{"compound": "InGaAl4P6", "space_group": "C222", "system": "-1.5% uniaxial strain along [010]", "method": "GFN1-xTB (tight binding)", "energy relative to the unstrained cell [meV/atom]": 0.943, "uniaxial stress, positive in tension [GPa]": -0.884}
{"compound": "Co7Cu", "space_group": "C2/m", "method": "MACE-MPA-0 (machine-learned potential)", "shear modulus (Hill average) [GPa]": 94.33, "Young's modulus (Hill average) [GPa]": 242.7, "Poisson's ratio (Hill average)": 0.286, "longitudinal speed of sound in a polycrystal [km/s]": 5.934, "transverse speed of sound in a polycrystal [km/s]": 3.247, "elastic Debye temperature [K]": 484.1}
{"compound": "HfMoNa2O6", "space_group": "R3", "method": "GGA-PBEsol", "volume [Å³ per atom]": 11.9}
{"compound": "orthorhombic ruthenium diboride", "system": "-1% [001] uniaxial strain", "experiment": "unstrained RuB2 (Pmmn): volume 8.97 Å³/atom (diffraction)", "method": "GGA-PBEsol", "volume [Å³ per atom]": 8.8}
{"compound": "SiTiZr2", "space_group": "R-3m", "method": "GGA-PBE", "remark": "not the ground state", "volume [Å³ per atom]": 18.7}
{"compound": "TiGeN2O", "space_group": "Cc", "system": "+1.5% shear strain between [001] and [100]", "method": "GGA-PBE", "calculated band gap [eV]": 2.50}
{"compound": "MoSiC2", "space_group": "R3m", "method": "GGA-PBEsol", "density of states within about 0.2 eV of the Fermi level [states/eV per atom]": 0.400, "mean Fermi velocity [10⁵ m/s]": 3.077}
{"compound": "ordered Nb0.25Ta0.75Si", "space_group": "Pmmm", "method": "PET-OMat-S (machine-learned potential)", "shear modulus (Hill average) [GPa]": 60.78, "Young's modulus (Hill average) [GPa]": 162.5, "Poisson's ratio (Hill average)": 0.337, "longitudinal speed of sound in a polycrystal [km/s]": 5.050, "transverse speed of sound in a polycrystal [km/s]": 2.505, "elastic Debye temperature [K]": 332.0}
{"compound": "ordered GeS0.5Se1.5", "space_group": "C2", "method": "GGA-PBE", "formation energy [eV per atom]": -0.27}
{"compound": "Ga3MnRu", "space_group": "P-4c2", "method": "GGA-PBE", "volume [Å³ per atom]": 16.1}
{"compound": "CNbSiTi", "space_group": "R3m", "method": "GGA-PBEsol", "density of states within about 0.2 eV of the Fermi level [states/eV per atom]": 0.590, "mean Fermi velocity [10⁵ m/s]": 4.216}
{"compound": "L12 Pt3Zn", "space_group": "Pm-3m", "system": "+3% [001] uniaxial strain", "experiment": "unstrained Pt3Zn (Pm-3m): volume 14.75 Å³/atom (diffraction)", "method": "GGA-PBEsol", "volume [Å³ per atom]": 14.6}
{"compound": "AsClTe", "system": "two-dimensional crystal", "method": "DFT-LDA", "calculated smallest direct gap [eV]": 1.477}
{"compound": "HfN3TiZr", "space_group": "Imm2", "method": "GGA-PBE", "lattice constant a [Å]": 3.169, "lattice constant b [Å]": 4.480, "lattice constant c [Å]": 9.497, "density [g/cm³]": 8.857, "mean distance to the nearest neighbour [Å]": 2.212}
{"compound": "w-aluminum nitride", "system": "+1.5% biaxial strain in (0001), no Poisson relaxation", "experiment": "unstrained AlN (2H, P63mc): band gap 6.2 eV (direct)", "method": "HSE06@PBE", "calculated smallest direct gap [eV]": 5.033}
{"compound": "HgPSeS2", "system": "sheet, on the lattice of HgSbSeS2", "method": "GGA-PBE", "calculated band gap [eV]": 1.78}
{"compound": "zirconium silicate", "space_group": "Pmmm", "system": "at 5 GPa", "experiment": "ZrSiO4 (zircon, metamict) at ambient pressure: density 4.598 g/cm³ (single crystal, 298 K, metamict (radiation-damaged), bulk density)", "method": "r²SCAN", "lattice constant a [Å]": 2.965, "lattice constant b [Å]": 6.405, "lattice constant c [Å]": 6.538, "density [g/cm³]": 4.903, "mean distance to the nearest neighbour [Å]": 1.882, "mean distance from the Zr site to its 6 nearest neighbours [Å]": 2.024}
{"compound": "In6CrO12", "space_group": "R-3", "method": "GGA-PBEsol", "remark": "doubtful", "hole mass (harmonic mean over directions) [m_e]": 6.410}
{"compound": "CdHg4Te5", "space_group": "I-4m2", "system": "+0.75% biaxial strain in the (100) plane", "method": "Stillinger-Weber (force field)", "volume [Å³ per atom]": 34.0}
{"compound": "ordered CdS0.5Se0.5", "space_group": "P3m1", "system": "+1% [0001] uniaxial strain", "method": "GGA-PBE", "mean transverse strain [%]": -0.300}
{"compound": "O6PdSr4", "space_group": "R-3c", "method": "GGA-PBE", "static dielectric constant": 17.1}
{"compound": "K4P2Zn", "space_group": "R-3m", "system": "+1% biaxial strain in (0001), no Poisson relaxation", "method": "HSE06@PBE", "calculated smallest direct gap [eV]": 1.589}
{"compound": "MgO8W2Zn", "space_group": "P2", "system": "+1.2% [001] uniaxial strain", "method": "PET-OMAD-S+D3(BJ) (machine-learned potential)", "volume [Å³ per atom]": 10.8}
{"compound": "Cu2Ga", "space_group": "I4/mmm", "method": "r²SCAN", "volume [Å³ per atom]": 12.6}